Calculated properties

Calculations on monoclinic NiNbO₄ in P2/c with r²SCAN yield a largest local spin magnetic moment μ_spin of 0.890 μB.
Calculations on the (110) facet of indium phosphide (thickness t = 12.5 Å) with LDA yield an ionization potential (IP) of 5.30 eV. Experiment gives the (110) surface of InP (F-43m) an ionisation energy of 5.85 eV ((110) face, photoemission).
With GGA-PBEsol, we obtain for trigonal Cd₂HgSe₂S in P3m1 a bulk modulus B_0 of 54 GPa.
With MACE-MPA-0+D3(BJ) (machine-learned potential), we obtain for a neutral Te vacancy (site 2 of 4) in InSbSeTe2 in Cm (30-atom cell, from the pure elements) a formation enthalpy of 1.13 eV.
Calculations on orthorhombic Sr₅CdO₆ in Pmmm with GGA-PBE yield a calculated widest gap in the density of states around E_F of 2.304 eV and a calculated energy separation between the highest filled and lowest empty states of 2.304 eV.
Calculations on the (111) surface of Ag3Pt in Pm-3m (4.6 Å film) with r²SCAN (remark: doubtful) yield a density of states within about 0.2 eV of the Fermi energy of 0.394 states/eV per atom.
Calculations on Bi substituting for Ti in rock-salt TiC in Fm-3m (1 in 16) with GGA-PBE yield a density of states within about 0.4 eV of the Fermi energy of 0.224 states/eV per atom.
With GGA-PBEsol, we obtain for Ge incorporated on the P sublattice (Ge_P) (site 2 of 5) in orthorhombic InAl₆P₅As₂ in Imm2 (x_Ge = 10%) (remark: doubtful) a M_tot per cell of 0.078 μB and a largest local spin magnetic moment μ_spin of 0.015 μB.
Calculations on AlInN2 in P3m1 with RPBE yield a mean atomic volume of 13.4 Å3/atom.
Calculations on Ga substituting for Cd (site 2 of 2) in MgCdZnS3 in P3m1 (1 in 6) with GGA-PBE (remark: doubtful) yield an avg. dopant–NN distance (4 neighbors) of 2.430 angstrom.
With GGA-PBEsol, we obtain for the (100) facet of orthorhombic MgCuP in Pnma (thickness t = 12.9 Å) an E_surf of 1.04 J m-2.
Calculations on the (11-20) surface of GaAlP2 in P3m1 (5.7 Å film) with GGA-PBE yield an ionization potential (IP) of 5.82 eV.
With GGA-PBE, we obtain for In incorporated on the Sn sublattice (In_Sn) in pyrite-type tin dioxide (substitution level 1/8) (remark: doubtful) a substitutional energy of 1.81 eV.
Calculations on a neutral vacant Se site (Va_Se) (site 2 of 2) in gamma-indium monoselenide (in the indium-rich limit, using a cell of 28 atoms) with PET-MAD-S 1.6+D3(BJ) (machine-learned potential) yield a formation enthalpy of 1.38 eV.
With GGA-PBE, we obtain for rhombohedral Cd₈Se₄Te₃S in R3m an E_f of -0.55 eV per atom.
With GGA-PBE, we obtain for cubic Sr₃Li in Fm3̄m (remark: doubtful: it includes the strain energy of another functional's geometry) a mixing energy relative to Sr and Li in the Im3̄m structure of 75.70 meV/atom.
With GGA-PBEsol, we obtain for orthorhombic titanium disulfide in Pca2₁ (remark: doubtful: it includes the strain energy of another functional's geometry) an E_f of -1.19 eV per atom. Measurements on TiS2 (hexagonal, P-3m1) find a formation enthalpy of -407.1 kJ/mol (298 K).
Calculations on the (001) facet of reidite (zirconium silicate) (thickness t = 10.6 Å) with HSE06@PBE yield an E_vac − E_CBM of 2.62 eV.
Calculations on the (110) facet of rock-salt scandium nitride (thickness t = 11.1 Å) with GGA-PBE (remark: doubtful: it includes the strain energy of another functional's geometry) yield an E_surf of 2.73 J m-2.
With r2SCAN+rVV10, we obtain for monoclinic GaAl₃B₂As₆ in Cm a directional harmonic mean hole mass ⟨1/m_h*⟩⁻¹ of 0.237 mₑ.
With GGA-PBEsol, we obtain for a (110) thin film of AuPt (ca. 8 Å thick, outermost gold exchanged for lithium) a mean NN distance of 2.673 angstrom, a vertical distance between the top and bottom atoms of 5.717 angstrom and a distance from a substituent to the closest unsubstituted atom of the slab of 2.712 angstrom.
Calculations on a neutral Ga-on-P antisite in GaP in R-3m (28-atom cell) with GGA-PBE yield an avg. 1NN radial relaxation around the defect (+ outward, − inward) of 0.084 angstrom and a maximum displacement of a host atom from its unrelaxed position of 0.105 angstrom.
Calculations on the (110) facet of tetragonal Na₂BrCl in P4/mmm (thickness t = 5.8 Å) with PBE+D3 yield an E_vac − E_CBM of 2.10 eV.
With AM05, we obtain for In6As3SbP2 in P31m (remark: doubtful: it includes the strain energy of another functional's geometry) an E_f of -0.19 eV per atom.